Formula	Space group	System	experiment	Theory	Remark	Result
AgKO2	Cmcm, no. 63	-	-	r²SCAN with independent particles and HSE06's gap, where absorption reaches 1 per μm	by direct transitions alone, 0.62 eV above the indirect gap	photon energy at which absorption reaches 1 per μm 3.28 eV
Sn4CaLi4Te7	P3m1, no. 156	-	-	r²SCAN+rVV10 with independent particles and HSE06's gap, where absorption reaches 1 per μm	-	photon energy at which absorption reaches 1 per μm 0.90 eV
Mg3Ba2GeSb2	P63/mmc, no. 194	gap: HSE06, wavelength: 589, thickness: 50	-	r²SCAN with independent particles and HSE06's gap, where absorption reaches 1 per μm	by direct transitions alone, 0.42 eV above the indirect gap	photon energy at which absorption reaches 1 per μm 1.18 eV
ordered GeI1.5Br0.5	R-3m, no. 166	-	-	r²SCAN+rVV10 with independent particles and r²SCAN+rVV10's gap, where absorption reaches 1 per μm	by direct transitions alone, 0.42 eV above the indirect gap	photon energy at which absorption reaches 1 per μm 2.42 eV
SrSbBr2F5	P-1	-	-	r²SCAN+rVV10 with independent particles and HSE06's gap, where absorption reaches 1 per μm	by direct transitions alone, 0.08 eV above the indirect gap	photon energy at which absorption reaches 1 per μm 2.55 eV
BiInCs2H2	Imm2, no. 44	gap: own, wavelength: 589, thickness: 500	-	r²SCAN with independent particles and r²SCAN's gap, where absorption reaches 1 per μm	by direct transitions alone, 0.11 eV above the indirect gap	photon energy at which absorption reaches 1 per μm 1.55 eV
zircon-type scandium arsenate	I41/amd, no. 141	-	-	an independent-particle absorption spectrum (r²SCAN, shifted to HSE06's gap)	-	photon energy at which absorption reaches 1 per μm 6.43 eV; electronic permittivity by independent particles 3.57; spread of the onset of absorption between polarisations 0.05 eV; absorption coefficient at 589 nm 0.00 per μm; birefringence at 589 nm 0.123; calculated height of the onset of absorption above the band gap 0.42 eV
B4P4N4Se3	P3	-	-	r²SCAN with independent particles and HSE06's gap, where absorption reaches 1 per μm	-	photon energy at which absorption reaches 1 per μm 3.20 eV
ScRbSe4	P4/nbm, no. 125	-	-	r²SCAN+rVV10 with independent particles and HSE06's gap, where absorption reaches 1 per μm	by direct transitions alone, 1.38 eV above the indirect gap	photon energy at which absorption reaches 1 per μm 2.30 eV
Hg2PbBr3Cl3	R3, no. 146	gap: HSE06, wavelength: 589, thickness: 500	-	r²SCAN+rVV10 with independent particles and HSE06's gap, where absorption reaches 1 per μm	by direct transitions alone, 0.34 eV above the indirect gap	photon energy at which absorption reaches 1 per μm 2.50 eV
NbCsSe2S	Cmc21, no. 36	-	-	an independent-particle absorption spectrum (r²SCAN+rVV10, shifted to HSE06's gap)	-	photon energy at which absorption reaches 1 per μm 1.33 eV; electronic permittivity by independent particles 8.17; spread of the onset of absorption between polarisations 0.40 eV; calculated height of the onset of absorption above the band gap 0.64 eV
ordered K2.5Li0.5Sb	P63/mmc, no. 194	gap: HSE06, wavelength: 589, thickness: 50	-	r²SCAN with independent particles and HSE06's gap, where absorption reaches 1 per μm	by direct transitions alone, 0.30 eV above the indirect gap	photon energy at which absorption reaches 1 per μm 1.25 eV
Rb2GeI2Br2	Fmm2, no. 42	gap: HSE06, wavelength: 589, thickness: 500	-	r²SCAN+rVV10 with independent particles and HSE06's gap, where absorption reaches 1 per μm	-	photon energy at which absorption reaches 1 per μm 1.74 eV
TaCu2RbS4	Ama2, no. 40	-	-	r²SCAN with independent particles and HSE06's gap, where absorption reaches 1 per μm	-	photon energy at which absorption reaches 1 per μm 3.33 eV
SnInCl3	Cmc21, no. 36	-	-	r²SCAN+rVV10 with independent particles and HSE06's gap, where absorption reaches 1 per μm	-	photon energy at which absorption reaches 1 per μm 2.60 eV
tin tungstate (SnWO4)	C2/c, no. 15	-	-	r²SCAN with independent particles and HSE06's gap, where absorption reaches 1 per μm	by direct transitions alone, 0.07 eV above the indirect gap	photon energy at which absorption reaches 1 per μm 3.49 eV
NbK3S4	I-43m, no. 217	-	-	an independent-particle absorption spectrum (r²SCAN+D3, shifted to HSE06's gap)	-	photon energy at which absorption reaches 1 per μm 3.10 eV; electronic permittivity by independent particles 4.40; spread of the onset of absorption between polarisations 0.00 eV; calculated height of the onset of absorption above the band gap 0.00 eV
GeSb3Te5I	R3m, no. 160	-	-	r²SCAN+D4 with independent particles and r²SCAN+D4's gap, where absorption reaches 1 per μm	by direct transitions alone, 0.09 eV above the indirect gap	photon energy at which absorption reaches 1 per μm 0.69 eV
B3AsSe6	Pa-3	gap: HSE06, wavelength: 589, thickness: 500	-	r²SCAN with independent particles and HSE06's gap, where absorption reaches 1 per μm	-	photon energy at which absorption reaches 1 per μm 3.40 eV
Ni3Rb2S4	Fmmm, no. 69	-	-	r²SCAN+rVV10 with independent particles and HSE06's gap, where absorption reaches 1 per μm	by direct transitions alone, 0.39 eV above the indirect gap	photon energy at which absorption reaches 1 per μm 2.64 eV
Cd2Cl5CN	Cm, no. 8	-	-	r²SCAN+rVV10 with independent particles and HSE06's gap, where absorption reaches 1 per μm	by direct transitions alone, 0.53 eV above the indirect gap	photon energy at which absorption reaches 1 per μm 4.21 eV
CsBeAs	Imma	gap: HSE06, wavelength: 589, thickness: 500	-	r²SCAN with independent particles and HSE06's gap, where absorption reaches 1 per μm	-	photon energy at which absorption reaches 1 per μm 2.51 eV
half-Heusler yttrium platinum antimonide	-	-	-	r²SCAN+rVV10 with independent particles and r²SCAN+rVV10's gap, where absorption reaches 1 per μm	-	photon energy at which absorption reaches 1 per μm 0.67 eV
kesterite-type CZTS	-	-	electronic permittivity = 7 (room-temperature ellipsometry), refractive index = 2.715 (at 400 nm, 300 K, spectroscopic ellipsometry)	an independent-particle absorption spectrum (r²SCAN, shifted to HSE06's gap)	-	photon energy at which absorption reaches 1 per μm 1.36 eV; electronic permittivity by independent particles 7.78; spread of the onset of absorption between polarisations 0.07 eV; birefringence at 1550 nm 0.024; refractive index at 1550 nm 2.85; calculated height of the onset of absorption above the band gap 0.05 eV
BeNa2Rb2P2	R-3m, no. 166	gap: HSE06, wavelength: 589, thickness: 500	-	r²SCAN with independent particles and HSE06's gap, where absorption reaches 1 per μm	-	photon energy at which absorption reaches 1 per μm 2.29 eV
chlorine monofluoride (ClF)	P21/c, no. 14	-	-	r²SCAN+rVV10 with independent particles and HSE06's gap, where absorption reaches 1 per μm	0.62 eV above the gap	photon energy at which absorption reaches 1 per μm 4.43 eV
Ga2TeSe2	I41md, no. 109	-	-	r²SCAN+rVV10 with independent particles and r²SCAN+rVV10's gap, where absorption reaches 1 per μm	by direct transitions alone, 0.31 eV above the indirect gap	photon energy at which absorption reaches 1 per μm 2.33 eV
Li2GeSeS2	Cmc21, no. 36	-	-	r²SCAN+rVV10 with independent particles and HSE06's gap, where absorption reaches 1 per μm	by direct transitions alone, 0.47 eV above the indirect gap	photon energy at which absorption reaches 1 per μm 3.69 eV
Lu6B4O22C4	P21/c, no. 14	gap: HSE06, wavelength: 420, thickness: 500	-	r²SCAN with independent particles and HSE06's gap, where absorption reaches 1 per μm	-	photon energy at which absorption reaches 1 per μm 5.32 eV
MgNaAs	P4/nmm, no. 129	-	-	r²SCAN+rVV10 with independent particles and HSE06's gap, where absorption reaches 1 per μm	-	photon energy at which absorption reaches 1 per μm 1.87 eV
MoMgBa2N4	P3121, no. 152	gap: HSE06, wavelength: 589, thickness: 500	-	PBEsol with independent particles and HSE06's gap, where absorption reaches 1 per μm	0.30 eV above the gap	photon energy at which absorption reaches 1 per μm 3.65 eV
B3AsSe3S3	Pa-3	gap: HSE06, wavelength: 589, thickness: 500	-	r²SCAN with independent particles and HSE06's gap, where absorption reaches 1 per μm	-	photon energy at which absorption reaches 1 per μm 3.42 eV